* LaZn (Pmma, #51): r²SCAN enthalpy of formation -0.3 eV atom⁻¹; vs lab value: LaZn (Pm-3m): formation enthalpy = -60 kJ/mol (give or take 0.053, at 298 K, by solution calorimetry in tin)
* CaFe2Ga3 (Cmcm, #63): r²SCAN magnetic moment 0.0 μB/atom
* NiPd(BO3)2 (R-3, #148): r2SCAN+U asymptotic Curie temperature -11 K
* Sc2CuAg (P4/mmm, #123): r²SCAN average Sc Bader charge 1.51 e, average Cu Bader charge -1.58 e, average Ag Bader charge -1.45 e
* Y5ZnS4 (I4/m, #87): r²SCAN stiffness coefficient c11 179 GPa, stiffness coefficient c12 44.7 GPa, stiffness coefficient c13 26.1 GPa, stiffness coefficient c33 208 GPa, stiffness coefficient c44 38.0 GPa, stiffness coefficient c66 53.0 GPa
* BaNiIn4 (Pmma, #51): r²SCAN ρλ along the worst axis 26.5 ×10⁻¹⁶ Ω m²
* VSe4 (C2/c, #15): r2SCAN+rVV10 band-gap shift per unit pressure -187 meV/GPa, theoretical dE_g/d ln V 3.56 eV, theoretical volume deformation potential of the minimum direct band gap 3.21 eV, logarithmic derivative of the magnetic moment with respect to volume 0.40, K 19.0 GPa
* Hf2Ti4In3N3 (C2/c, #15): r²SCAN partial DOS of Hf 5d states at EF per eV and Hf atom 0.48, partial DOS of Ti 3d states at EF per eV and Ti atom 0.97, partial DOS of In 5s states at EF per eV and In atom 0.012, partial DOS of In 5p states at EF per eV and In atom 0.14, partial DOS of N 2p states at EF per eV and N atom 0.045
* Sr2YbMoO6 (P2_1/c, #14): HSE06 theoretical Eg (direct) 1.32 eV
* ScPtAl2 (Cmcm): r²SCAN bare conduction-electron plasma energy Ep 4.10 eV, minimum Drude plasma frequency over polarization directions 3.14 eV, first (lowest) plasmon energy 16.02 eV, −Re(ε)/Im(ε) at a wavelength of 633 nm 0.14, solar absorptance of an opaque sample 43 %, visible light transmission (VLT) through a 10 nm film 26 %
* SrMgSn (P4/nmm, #129): r²SCAN shear modulus μ 28.3 GPa, Young's modulus 68.3 GPa, ν 0.21, crystal density 4.22 g/cm³, K 38.7 GPa, A^U 0.15
* Bi2Ge2Se5 (P-3m1, #164): r2SCAN+rVV10 band-gap shift per unit pressure -128 meV/GPa, theoretical dE_g/d ln V 4.88 eV, theoretical volume deformation potential of the minimum direct band gap 4.88 eV, K 38.2 GPa
* Sr3V2S8 (R-3m, #166): r²SCAN average Sr Bader charge 1.61 e, average V Bader charge 1.63 e, average S Bader charge -1.01 e
* Na2Mn2CrO6 (C2): r2SCAN+U ⟨V_Bader⟩(Na) 8.1 Å^3, ⟨V_Bader⟩(Mn) 7.4 Å^3, ⟨V_Bader⟩(Cr) 7.8 Å^3, ⟨V_Bader⟩(O) 13.8 Å^3
* Bi2InSe4Cl (C2/m, #12): r2SCAN with spin–orbit coupling valence-band spin splitting Δv 0.00 meV, linear spin-splitting coefficient for holes 0.00 eV Å, conduction band spin-splitting energy 0.00 meV, spin-splitting coefficient α for conduction electrons 0.00 eV Å
* Mg7Ni2Cu2 (C2/m, #12): r²SCAN free-carrier plasma frequency 4.86 eV, root-mean-square Fermi velocity 6.16 ×10⁵ m/s, interconnect figure of merit ρλ 13.9 ×10⁻¹⁶ Ω m², minimum plasma energy ħω_p 3.77 eV, ħω_p (max) 5.42 eV, ρλ product along the best axis 11.3 ×10⁻¹⁶ Ω m²
* MgCr2Te4 (Fd-3m, #227): r2SCAN with spin–orbit coupling net spin magnetization 0.36 T
* Sr3Ni3Si7 (Amm2, #38): r²SCAN g(EF) 0.34 per eV per atom
* SrGeS2 (Pm, #6): r²SCAN ⟨V_Bader⟩(Sr) 18.0 Å^3, ⟨V_Bader⟩(Ge) 19.6 Å^3, ⟨V_Bader⟩(S) 28.2 Å^3
* Y3Co2In3 (Amm2): r²SCAN atomic volume 23 Å^3/atom
* Ba2SeF2 (I4/mmm, #139): r2SCAN+rVV10 ab-plane effective electron mass 1.1 m_0, electron effective mass along [001] 0.73 m_0
* C14H20N2NaO2P (Cc, #9): HSE06 theoretical Eg 3.9 eV
* La3Ir3Si2 (Pnma, #62): r²SCAN g(EF) 0.64 per eV per atom
* Ba2Sn3Bi4 (P-1): r2SCAN+rVV10 occupation n_5p per Ba atom 6.0, occupied Ba 5p band center relative to the Fermi level -13.82 eV, occupation n_5s per Sn atom 1.6, occupied Sn 5s band center relative to the Fermi level -6.87 eV, occupation n_5p per Sn atom 2.7, occupied Sn 5p band center relative to the Fermi level -2.43 eV